{"compound": "Mn4Co8Ga3Si", "space_group": "No. 166", "method": "r²SCAN", "shear modulus G [GPa]": 111, "Young's modulus E [GPa]": 282}
{"compound": "AgPd3S4", "space_group": "No. 223", "method": "r²SCAN", "remark": "the magnetic order is undecided", "largest local moment [μB]": 0.05, "magnetic polarization J [T]": 0.03, "Fermi-level spin polarization magnitude [%]": 21, "E(lowest non-FM order) − E(FM) [meV per magnetic atom]": 2}
{"compound": "BaAu2 (10-11) surface", "space_group": "No. 191", "method": "r²SCAN", "γ_surf [J m⁻²]": 0.52}
{"compound": "Ca3GeSi2O9", "space_group": "No. 2", "method": "a hybrid's calculation of manganese's light (HSE06 ΔSCF on r2SCAN+U's structure, scaled to measurement)", "emission energy Eem of Mn²⁺ [eV]": 1.979}
{"compound": "Y2PSe", "space_group": "No. 141", "method": "r²SCAN", "area fraction of {001} facets in the Wulff shape [%]": 30.2}
{"compound": "Hg2CdSeS2", "space_group": "No. 8", "method": "G0W0 with spin-orbit coupling", "calculated bandgap [eV]": 0.50}
{"compound": "La2Ag5Al5", "space_group": "No. 47", "method": "r²SCAN", "net magnetization [μB/atom]": 0.00}
{"compound": "G-phase Ta6Co16Ge7", "method": "r²SCAN", "largest local moment [μB]": 1.28, "magnetic polarization J [T]": 0.00, "Fermi-level spin polarization magnitude [%]": 0.00, "E(lowest non-FM order) − E(FM) [meV per magnetic atom]": -16}
{"compound": "CsErCdTe3", "space_group": "No. 63", "method": "r2SCAN+rVV10", "elongation of the equilibrium crystal shape": 1.05, "flatness of the Wulff polyhedron": 1.583, "relative area of the most exposed facet family in the Wulff construction [%]": 30, "average surface energy γ_avg of the Wulff particle [J m⁻²]": 0.39, "ΔEf (5 nm particle) [eV atom⁻¹]": -1.167, "equilibrium morphology sphericity": 0.88}
{"compound": "GaSiO3", "space_group": "No. 15", "method": "HSE", "calculated Eg^dir [eV]": 4.27}
{"compound": "Zn2GeSiSb4", "space_group": "No. 82", "method": "r²SCAN", "formation energy per atom [eV atom⁻¹]": -0.04}
{"compound": "MnMoN2 (111) surface", "space_group": "No. 57", "method": "r²SCAN", "γ_surf [J m⁻²]": 2.39}
{"compound": "Sc5Sn2Bi2", "space_group": "No. 64", "method": "r2SCAN+rVV10", "bulk elastic modulus [GPa]": 71}
{"compound": "L12 VIr3 (110) surface", "method": "GGA-PBEsol", "vacuum work function [eV]": 4.76}
{"compound": "Ag4HgGe2S7", "space_group": "Cc", "method": "r2SCAN+rVV10", "shear modulus G [GPa]": 13, "Young's modulus E [GPa]": 37}
{"compound": "Sr5Bi2O2", "space_group": "No. 46", "method": "HSE", "calculated bandgap [eV]": 1.59}
{"compound": "Na3Ba9Pd2", "space_group": "No. 164", "method": "r²SCAN", "shear modulus G [GPa]": 6, "Young's modulus E [GPa]": 15}
{"compound": "melilite-type La2Be2GeO7", "method": "an optimally tuned hybrid (PBE-based, with a spin-orbit correction)", "calculated optimally tuned hybrid-functional separation between the lowest direct gap and the fundamental gap [eV]": 0.00}
{"compound": "Cu2ZrSn (11-20) surface", "space_group": "No. 194", "method": "r²SCAN", "remark": "on (11−20), next to Cu and Zr", "dissociation barrier of adsorbed CO2 (r2SCAN) [eV]": 0.76, "CO2 dissociated-state energy with the fragments next to each other (r2SCAN meta-GGA) [eV]": -1.95, "transition-state energy ETS for dissociative adsorption of CO2 (r²SCAN) [eV]": -1.09}
{"compound": "Cs2Si2Se5", "space_group": "No. 15", "method": "r2SCAN+rVV10", "volume [Å³/atom]": 33.7}
{"compound": "YZnGa", "space_group": "No. 194", "method": "r²SCAN", "shear modulus G [GPa]": 62, "Young's modulus E [GPa]": 147}
{"compound": "Mg4VO5", "space_group": "No. 166", "method": "r2SCAN+rVV10", "volume [Å³/atom]": 9.3}
{"compound": "Ca2P2Se6", "space_group": "P21/c", "method": "r2SCAN+rVV10", "net magnetization [μB/atom]": 0.00}
{"compound": "NaTh4Se5", "space_group": "No. 139", "method": "r²SCAN", "net magnetization [μB/atom]": 0.00}
{"compound": "Ga5P3Te3", "space_group": "No. 25", "method": "r2SCAN+rVV10", "calculated bandgap [eV]": 0.00}
{"compound": "ZrTiN2", "space_group": "No. 166", "system": "single antimony impurity atom", "method": "r²SCAN", "dilute heat of solution of Sb [eV]": 4.58, "E_sol(Sb) at the solubility limit [eV]": 4.58, "relaxation volume of the Sb solute [Å³]": 4.5}
{"compound": "Rh4GaGe3", "space_group": "R3", "method": "r²SCAN", "formation energy per atom [eV atom⁻¹]": -0.54}
{"compound": "Zn2Si2SbP3", "space_group": "No. 5", "method": "r²SCAN", "mass density [g/cm^3]": 4.01, "decomposition energy (negative if stable) [meV atom⁻¹]": 59, "cohesion energy [eV atom⁻¹]": 3.39}
{"compound": "Pb3TiO5", "space_group": "No. 4", "method": "HSEsol", "volume [Å³/atom]": 17.6}
{"compound": "AuGeTe", "space_group": "No. 31", "method": "r²SCAN", "bulk elastic modulus [GPa]": 27}
{"compound": "Cu3InTe4", "space_group": "P-4m2", "system": "(102) surface", "method": "r²SCAN", "r²SCAN ΔE_ads(H) [eV]": -0.30}
{"compound": "CsBF4", "space_group": "No. 62", "method": "r2SCAN+rVV10", "shear modulus G [GPa]": 7, "Young's modulus E [GPa]": 19}